Calculated properties

Crystal	Symmetry	Case	Method	Remark	Volume [Å³/atom]	observed
MgLaLuO4	I4mm	at 4.5 GPa	MACE-MPA-0 (machine-learned potential)	-	12	-
rock-salt LiCl	Fm-3m	-1% biaxial strain in the (001) plane	PBE+D3(BJ)	-	16	unstrained LiCl (Fm-3m): volume 17.00 Å³/atom (diffraction)
SnCSi6	R3m	-	PBE	-	19	-
Bi4Ni3Nd3	I-43d	-	PBE	-	24	-
VGaC2	P63mc	-	PET-OMat-S (machine-learned potential)	-	12	-
fluorite-type lutetium dihydride	-	(111) biaxial strain, ε = +1%	PBE	-	11	unstrained LuH2 (Fm-3m): volume 10.62 Å³/atom (diffraction)
GeSc2SeTe3	Imm2	-	PBE	-	28	-
Bi5Pb	P-62m	at 6 GPa	PET-MAD-S 1.6 (machine-learned potential)	-	28	-
Si5C3	R3m	at 2 GPa	GFN1-xTB (tight binding)	doubtful: it relaxed to a cell whose proportions differ from the given one's by over 8%	13	-
Si2GeSn	Cm	-2.4% uniaxial strain along [100]	GFN1-xTB (tight binding)	-	24	-
Ga4InAlP4As2	Cm	(100) biaxial strain, ε = -2%	GFN1-xTB (tight binding)	-	22	-
MoWS4	P-6m2	+2% strain applied along the [11-20] axis	PET-OMAD-S+D3(BJ) (machine-learned potential)	-	17	-
AgCuCl2	P-4m2	at 2 GPa	PBEsol	-	21	-
Al5W	P6322	-	EAM (force field)	-	17	-
NiCo7Fe2	P3m1	(0001) biaxial strain, ε = +4.5%	MEAM (force field)	-	12	-
MgZnSe2	P3m1	P3m1 order with 25% unlike pairs	PBEsol	-	25	-
Cu2AgCo2	C2/m	-	PBEsol	-	12	-
sodium sulfhydrate	P21/m	-	PBEsol	-	16	-
Ga4ZnCdO8	F-43m	+1% strain applied along the [001] axis	PBEsol	-	11	-
Zn3STe2	Cm	(010) biaxial strain, ε = +1.5%	Stillinger-Weber (force field)	-	26	-
SiCO4	P21	+0.8% biaxial strain in the (010) plane	PET-MAD-S 1.6 (machine-learned potential)	-	11	-
SrTiGeO5	P21/c	-	MACE-MPA-0+D3(BJ) (machine-learned potential)	-	13	volume 12.75 Å³/atom (diffraction)
Ge2Si	P-3m1	-	GFN1-xTB (tight binding)	-	24	-
HoNi4Ga8	I4/mmm	-	PBE	-	15	-